{"compound": "PbSe", "space_group": "Cmcm, No. 63", "method": "rev-vdW-DF2", "cell length a [Å]": 4.279, "cell length b [Å]": 11.99, "c [Å]": 4.473, "calculated density [g/cm3]": 8.285, "average nearest-neighbor distance [Å]": 2.847, "experimental value": "PbSe (Fm-3m): density = 8.1 g/cm³ (300 K)"}
{"compound": "Ba3Al2TiO8", "space_group": "Cm, No. 8", "system": "-0.5% biaxial strain in the (001) plane", "method": "PBEsol", "cell length a [Å]": 14.20, "cell length b [Å]": 3.806, "c [Å]": 7.903, "calculated density [g/cm3]": 5.226, "average nearest-neighbor distance [Å]": 1.976, "shortest O–neighbor distance in the first coordination shell [Å]": 1.761}
{"compound": "MnFePt2", "space_group": "I-4m2, No. 119", "method": "PBE", "cell length a [Å]": 3.780, "c [Å]": 8.052, "calculated density [g/cm3]": 14.46, "average nearest-neighbor distance [Å]": 2.673}
{"compound": "Na2Be2O3", "space_group": "P2_1/c, No. 14", "method": "PBEsol", "cell length a [Å]": 4.909, "cell length b [Å]": 5.219, "c [Å]": 5.337, "calculated density [g/cm3]": 2.962, "average nearest-neighbor distance [Å]": 1.800, "lattice angle β of the conventional cell [deg]": 113.3}
{"compound": "Zr2MoRu3Si3", "space_group": "Amm2", "system": "-0.75% biaxial strain in the (001) plane", "method": "r2SCAN", "cell length a [Å]": 3.693, "cell length b [Å]": 10.90, "c [Å]": 6.741, "calculated density [g/cm3]": 8.152, "average nearest-neighbor distance [Å]": 2.526, "shortest Si–neighbor distance in the first coordination shell [Å]": 2.379}
{"compound": "In2SeS", "system": "sheet", "method": "PBEsol", "cell length a [Å]": 3.914, "average nearest-neighbor distance [Å]": 2.577, "geometric thickness (center to center of the outermost atoms) [Å]": 5.246}
{"compound": "TlBiSe2", "space_group": "R-3m, No. 166", "method": "r2SCAN", "cell length a [Å]": 4.278, "c [Å]": 22.83, "calculated density [g/cm3]": 7.866, "average nearest-neighbor distance [Å]": 3.047, "experimental value": "a = 4.24, c = 22.33 Å (rhombohedral)"}
{"compound": "LiNbO3-type NiTiO3", "system": "+2% biaxial strain in the (0001) plane", "method": "r2SCAN", "cell length a [Å]": 5.105, "c [Å]": 13.59, "calculated density [g/cm3]": 5.023, "average nearest-neighbor distance [Å]": 1.909, "shortest O–neighbor distance in the first coordination shell [Å]": 1.872, "longest O–X distance (X = first-shell neighbor) [Å]": 2.141, "experimental value": "NiTiO3 (R3c): a = 5.039, c = 13.84 Å (film, high-resolution X-ray diffraction); unstrained NiTiO3 (hexagonal, R-3): density = 5 g/cm³ (298 K)"}
{"compound": "CuBiH4", "space_group": "Cmmm, No. 65", "system": "at 2 GPa", "method": "rev-vdW-DF2", "cell length a [Å]": 6.219, "cell length b [Å]": 6.917, "c [Å]": 3.038, "calculated density [g/cm3]": 7.028, "average nearest-neighbor distance [Å]": 1.758, "shortest Cu–neighbor distance in the first coordination shell [Å]": 1.601}
{"compound": "LiZnAuSn", "space_group": "F-43m, No. 216", "system": "at 3 GPa", "method": "r2SCAN", "cell length a [Å]": 6.459, "calculated density [g/cm3]": 9.565, "average nearest-neighbor distance [Å]": 2.797, "shortest Sn–neighbor distance in the first coordination shell [Å]": 2.797, "longest Sn–X distance (X = first-shell neighbor) [Å]": 2.797, "relative change in volume ΔV/V0 [%]": -3.469}
{"compound": "LaMn2Si2", "space_group": "I4/mmm, No. 139", "system": "+1.5% uniaxial strain along [110]", "method": "PBE", "cell length a [Å]": 4.040, "c [Å]": 10.55, "calculated density [g/cm3]": 5.883, "average nearest-neighbor distance [Å]": 2.542, "shortest Mn–neighbor distance in the first coordination shell [Å]": 2.391, "longest Mn–X distance (X = first-shell neighbor) [Å]": 2.391, "experimental value": "unstrained LaMn2Si2 (I4/mmm): a = 4.108, c = 10.685 Å (diffraction)"}
{"compound": "ordered Ga0.4Al0.6As", "space_group": "R3m, No. 160", "method": "r2SCAN", "cell length a [Å]": 4.013, "c [Å]": 49.12, "calculated density [g/cm3]": 4.327, "average nearest-neighbor distance [Å]": 2.456}